crystal & symmetry & method & remark & result & lab value \\
\hline
ThMo2SiC & Cmcm & r2SCAN, from the optical spectrum & - & conduction-electron plasma energy 2.84 eV & - \\
AgAuBr2 & C2 & HSE & - & calculated electronic band gap 2.89 eV & - \\
monoclinic Li2BiSbO6 & C2 & DD-r2SCANH with spin-orbit coupling & - & smallest vertical gap relative to the band gap E_g, both from DD-r2SCANH 0.08 eV & - \\
orthorhombic cesium triiodide (CsI3) & Pnma & r²SCAN & - & calculated E_g^dir 2.19 eV & band gap = 1.79 eV (single crystal) \\
trigonal BiScO2S & P3m1 & r²SCAN & - & high-frequency dielectric constant ε_∞ 7.54; min. optical phonon freq. (Γ point) 114 1/cm; highest optical phonon frequency for q → 0 including the nonanalytic term 578 1/cm & - \\
orthorhombic PSCl & Cmce & HSE & - & calculated E_g^dir 3.17 eV & - \\
rhombohedral calcium magnesium tungstate (Ca2MgWO6) & R3 & GGA-PBEsol & - & mean atomic volume 11.6 A^3/atom & Ca2MgWO6 (P21/c): volume = 11.60 Å³/atom (293 K, diffraction) \\
defect chalcopyrite cadmium indium selenide & I-4 & r2SCAN+rVV10 & without LO-TO splitting & highest-frequency Γ mode without LO–TO splitting 220 1/cm & - \\
tetragonal NaCuF4 & I4/mcm & r²SCAN & - & E_form -2.12 eV atom⁻¹ & - \\
Cu2AsPS2 & C2221 & r²SCAN & - & E_form -0.20 eV atom⁻¹ & - \\
hexagonal Th3Pd5 & P-62m & r²SCAN & - & net magnetization 0.00 Bohr magnetons per atom & - \\
triclinic Sc2Ta4O2Se11 & P-1 & HSE & - & calculated electronic band gap 1.10 eV & - \\
NiAs-type cobalt monoantimonide & - & GGA-PBEsol & - & bulk resistivity at room temperature 10.4 μΩ-cm & - \\
orthorhombic RbIn2BrCl2 & Immm & optB86b-vdW & - & mean atomic volume 34.4 A^3/atom & - \\
monoclinic AgBi6S9 & C2/m & r2SCAN+rVV10 & - & mean atomic volume 25.2 A^3/atom & volume = 25.48 Å³/atom (diffraction) \\
tetragonal K5La4Si4O16F & I-4 & HSE & - & calculated E_g^dir 6.92 eV & - \\
orthorhombic WTcIr2 & Pmm2 & r²SCAN & - & E_hull (compound itself excluded from the hull) 26 meV atom⁻¹; density of states at the Fermi energy 0.46 per eV per atom & - \\
tetragonal lithium digermanate (Li2Ge2O5) & P4/nmm & r²SCAN & - & G 60 GPa; Young's modulus E 152 GPa & - \\
NaAlSiO4 & I-4 & r²SCAN & - & piezoelectric d coefficient for hydrostatic loading 0.0 pC/N; maximum shear-mode piezoelectric charge coefficient 27.6 pC/N; maximum thickness-shear electromechanical coupling coefficient k² 17.6 % & - \\
rhombohedral Na2AgAsCl6 & R3 & r2SCAN+rVV10 & without LO-TO splitting & highest-frequency Γ mode without LO–TO splitting 266 1/cm & - \\
perovskite NaMoO3 & - & r²SCAN & the magnetic order is undecided & net magnetization 0.03 Bohr magnetons per atom & - \\
rhombohedral Zr4HCl4 & R3m & r2SCAN+rVV10 & the magnetic order is undecided & net magnetization 0.05 Bohr magnetons per atom & - \\
NaCa4(BO3)3 & Ama2 & r2SCAN, of the electrons alone, at long wavelengths & - & refraction index 1.721; birefringence magnitude 0.043 & - \\
Li3BiSe3 & R3c & r2SCAN+rVV10 & - & mean atomic volume 22.5 A^3/atom & - \\